trigonal ordered W0.5Mo0.5Al5 in P312, uniaxially strained by +1% along [1-100]
functional: PBE
average lateral strain: -0.203 %

trigonal ordered HgS0.5Se0.5 in P3m1, +2.4% equibiaxial strain in (0001), other strain components zero
functional: PBEsol
remark: without LO-TO splitting
highest optical phonon frequency at Γ: 227 cm-1

bcc arsenic
functional: LDA
atomic volume: 17.9 Å³/atom
lab value: As (R-3m): volume 21.30 Å³/atom (4 K, diffraction)

monoclinic PtPdNi2Ge4 in Pm, under biaxial strain of +1.5% in the (001) plane
functional: MACE-MPA-0 (machine-learned potential)
E_strained − E_unstrained: 3.493 meV/atom
direction-averaged in-plane stress σ_ip (positive for tension): 2.401 GPa

monoclinic In2GaAlO6 in Cm
functional: MACE-MPA-0 (machine-learned potential)
wavenumber of the lowest-lying optical phonon at the Brillouin zone centre (negative if imaginary): 63.53 cm-1

monoclinic GaAlO3 in Cm, at 1.5 GPa
functional: PBEsol
theoretical energy band gap: 3.25 eV
lab value: GaAlO3 (alloy, R-3c): band gap 6.45 eV (film, XPS energy-loss onset)

Mg4ZrTiO8 in C2/m
functional: rigid-ion Morse (force field)
B_0: 146 GPa

rhombohedral TiNbN2 in R-3m
functional: PBE
near-Fermi-level density of states (DOS, window half-width ≈ 0.2 eV): 0.431 states/eV per atom
mean Fermi speed: 7.074 10⁵ m/s

cubic K2Sn2O3, under biaxial strain of -0.8% in the (111) plane
functional: PBEsol
lattice constant a: 8.283 Å
calculated density: 4.251 g/cc
⟨d_NN⟩: 2.275 Å
d_min(K–first shell): 2.794 Å
longest K bond length in the first coordination shell: 2.969 Å
strain perpendicular to the (111) plane: 0.393 %
lab value: unstrained K2Sn2O3 (rhombohedral, R-3m): density 3.98 g/cm³

HfZrTaSe6, two-dimensional structure, in-plane ε_xx = ε_yy = -0.75%
functional: PBE
theoretical energy band gap: 0.00 eV

HgZn3Te4 in P3m1
functional: Stillinger-Weber (force field)
isotropic shear modulus μ (Hill approximation): 18.53 GPa
modulus of elasticity (Hill average): 49.42 GPa
elastic constant C11: 78.80 GPa
elastic constant C12: 38.47 GPa
elastic constant C13: 34.13 GPa
elastic constant C33: 74.86 GPa

tetragonal BaFe2HfO6 in P4/mmm, in the BaAl2HfO6 lattice
functional: r2SCAN+rVV10
total magnetic moment per atom: 0.57 Bohr magnetons per atom